First-principles data

## HfSnS2Se2 in P3m1, I substituting for S (next to 3 Hf), 1 in 8
r2SCAN+D3(BJ) results
length of lattice vector a: 3.728 Å
cell length c: 12.43 Å
average distance from the dopant site to its 3 nearest neighbors: 2.956 Å
relative change in volume per atom: 2.929 %

## Zn3S2Se in P3m1, I substituting for Se (site 1 of 2), 1 in 8
DFT (PBE) results
length of lattice vector a: 3.943 Å
cell length c: 19.43 Å
average distance from the dopant site to its 4 nearest neighbors: 2.794 Å
relative change in volume per atom: 2.485 %

## diamond-cubic Ge in Fd-3m, Si substituting for Ge, 1 in 32
r2SCAN meta-GGA results
length of lattice vector a: 5.665 Å
average distance from the dopant site to its 4 nearest neighbors: 2.412 Å
relative change in volume per atom: -0.485 %

## trigonal Hg2Cd4SSe5 in P3m1, no. 156
DFT (PBE) results
length of lattice vector a: 4.370 Å
cell length c: 21.45 Å

## KHgSb in P63/mmc
DFT (PBEsol) results
length of lattice vector a: 4.802 Å
experiment: a = 4.78, c = 10.22 Å (powder diffraction)

## WS2, isolated sheet
DFT-LDA results
length of lattice vector a: 3.122 Å
distance between the outermost atomic planes: 3.119 Å

## rhombohedral Al3GaO6 in R3, no. 146, Ga-site Si, 1 in 4
DFT (PBEsol) results
length of lattice vector a: 4.840 Å
cell length c: 13.13 Å
average distance from the dopant site to its 6 nearest neighbors: 1.847 Å
relative change in volume per atom: 0.418 %

## orthorhombic Ni5Co4Fe3 in Pmmm, no. 47, Ni-site Ga (site 3 of 3), 20% Ga
DFT (PBE) results
length of lattice vector a: 3.467 Å
b-axis lattice constant: 3.643 Å
cell length c: 10.77 Å
average distance from the dopant site to its 12 nearest neighbors: 2.561 Å
relative change in volume per atom: 2.000 %

## B2 AlCo in Pm-3m, no. 221
DFT (PBE) results
length of lattice vector a: 2.852 Å
experiment: a = 2.855 Å (CsCl type)

## trigonal CuNiCo in P3m1, no. 156
DFT (PBE) results
length of lattice vector a: 2.504 Å
cell length c: 6.207 Å
density ρ: 8.930 g/cm³
average nearest-neighbor distance: 2.473 Å
shortest nearest-neighbor distance: 2.457 Å

## rhombohedral ZnMgGe2O6 in R3, no. 146, Mg-site Cd, 1 in 4
DFT (PBE) results
length of lattice vector a: 5.056 Å
cell length c: 14.18 Å
average distance from the dopant site to its 6 nearest neighbors: 2.276 Å
relative change in volume per atom: 2.457 %

## monoclinic Cd2Mg2SeTe3 in Cm, no. 8, Cd-site In (site 2 of 2), 25% In
r2SCAN meta-GGA results
length of lattice vector a: 16.71 Å
b-axis lattice constant: 4.522 Å
cell length c: 7.934 Å
average distance from the dopant site to its 4 nearest neighbors: 2.916 Å
relative change in volume per atom: 2.020 %

## YInO3 in R32
DFT (PBE) results
length of lattice vector a: 5.668 Å
cell length c: 15.18 Å

## trigonal ZrTe2 in P-3m1, no. 164, Te-site Br, under -0.75% of biaxial strain in the (0001) plane, 1 in 18
PBE+D3(BJ) results
length of lattice vector a: 3.846 Å
cell length c: 6.581 Å
average distance from the dopant site to its 3 nearest neighbors: 2.802 Å
relative change in volume per atom: 0.231 %

## orthorhombic Ta2O5 in Pmmn, no. 59, O-site F (site 2 of 3), 10% F
DFT (PBE) results
length of lattice vector a: 3.875 Å
b-axis lattice constant: 13.11 Å
cell length c: 3.931 Å
average distance from the dopant site to its 2 nearest neighbors: 1.966 Å
relative change in volume per atom: 0.891 %

## ThCr2Si2-type BaRh2As2 in I4/mmm
DFT (PBEsol) results
length of lattice vector a: 4.026 Å
cell length c: 12.82 Å
experiment: a = 4.053, c = 12.77 Å (tetragonal ThCr2Si2 type, single crystal X-ray diffraction)

## monoclinic SnSTe in Pm, no. 6
PBE+D3(BJ) results
length of lattice vector a: 6.732 Å
b-axis lattice constant: 3.864 Å
cell length c: 12.20 Å
density ρ: 5.827 g/cm³
average nearest-neighbor distance: 2.727 Å
lattice parameter β (conventional cell): 90.50 deg

## hexagonal Mo2S3Te in P-6m2, no. 187, Te-site As, 1 in 6
PBE+D3(BJ) results
length of lattice vector a: 3.204 Å
cell length c: 25.04 Å
average distance from the dopant site to its 3 nearest neighbors: 2.556 Å
relative change in volume per atom: -1.288 %

## trigonal Zn7MgS6Se2 in P3m1, no. 156, S-site Sb (site 6 of 6), 16.7% Sb
r2SCAN meta-GGA results
length of lattice vector a: 3.896 Å
cell length c: 26.26 Å
average distance from the dopant site to its 4 nearest neighbors: 2.626 Å
relative change in volume per atom: 4.251 %

## In2GaAlAs4 in Pmm2
DFT (PBEsol) results
length of lattice vector a: 4.153 Å
b-axis lattice constant: 4.158 Å
cell length c: 11.77 Å

## tetragonal Cu2Ni2N in P4/mmm, no. 123, Cu-site Al, 12.5% Al
DFT (PBEsol) results
length of lattice vector a: 3.788 Å
cell length c: 3.638 Å
average distance from the dopant site to its 2 nearest neighbors: 1.961 Å
relative change in volume per atom: 0.846 %

## TiVC2 in P4/mmm
DFT (PBEsol) results
length of lattice vector a: 2.973 Å
cell length c: 4.195 Å

## rhombohedral K4Cl3Br in R-3m, no. 166, K-site Ca (next to 6 Cl), under +1% of biaxial strain in the (0001) plane ({111} on the underlying cubic axes), 1 in 16
DFT (PBEsol) results
length of lattice vector a: 4.511 Å
cell length c: 43.64 Å
average distance from the dopant site to its 6 nearest neighbors: 2.785 Å
relative change in volume per atom: 0.647 %

## tetragonal LiCs2SbCl6 in P4/mmm, no. 123
DFT (PBEsol) results
length of lattice vector a: 7.356 Å
cell length c: 5.269 Å
density ρ: 3.537 g/cm³
average nearest-neighbor distance: 2.821 Å
average distance from Li to its 6 nearest neighbors: 2.615 Å

## orthorhombic Sn2Li7 in Cmmm, no. 65
DFT (PBEsol) results
length of lattice vector a: 9.709 Å
b-axis lattice constant: 13.71 Å
cell length c: 4.662 Å
experiment: a = 9.8, b = 13.8, c = 4.75 Å (diffraction, on the paper's own axes)

## trigonal Al2InP3 in P3m1, no. 156
rVV10 results
length of lattice vector a: 3.605 Å
cell length c: 10.74 Å
density ρ: 3.597 g/cm³
average nearest-neighbor distance: 2.569 Å
average interlayer spacing: 10.74 Å

## W4S3Se3Te2 in P3m1, Cl substituting for Te (site 1 of 2), 1 in 6
r2SCAN+D3(BJ) results
length of lattice vector a: 3.282 Å
cell length c: 26.26 Å
average distance from the dopant site to its 3 nearest neighbors: 2.484 Å
relative change in volume per atom: -1.083 %

## trigonal SnSiC2 in P3m1, no. 156, C-site N (next to 3 Si and 1 Sn), 1 in 16
DFT (PBE) results
length of lattice vector a: 3.352 Å
cell length c: 10.99 Å
average distance from the dopant site to its 4 nearest neighbors: 2.109 Å
relative change in volume per atom: -0.052 %

## orthorhombic Ge3Si5 in Pmm2, no. 25, Ge-site Ga (site 1 of 3), 1 in 12
DFT (PBEsol) results
length of lattice vector a: 3.915 Å
b-axis lattice constant: 3.888 Å
cell length c: 11.11 Å
average distance from the dopant site to its 4 nearest neighbors: 2.418 Å
relative change in volume per atom: 0.141 %

## orthorhombic SiGe7 in Pmm2, no. 25
DFT (PBE) results
length of lattice vector a: 4.059 Å
b-axis lattice constant: 8.123 Å
cell length c: 5.705 Å

## BiSbTe3, Te-site S (next to 1 Bi and 2 Sb) in a sheet, 1 in 12
DFT (PBE) results
length of lattice vector a: 4.328 Å
b-axis lattice constant: 7.533 Å
distance between the outermost atomic planes: 7.568 Å
average distance from the dopant site to its 3 nearest neighbors: 2.755 Å
relative change in area per atom: -1.431 %

## K2CaC2O6 in R-3m, Sr substituting for K, 1 in 8
r2SCAN meta-GGA results
length of lattice vector a: 5.355 Å
cell length c: 18.18 Å
average distance from the dopant site to its 9 nearest neighbors: 2.717 Å
relative change in volume per atom: -0.356 %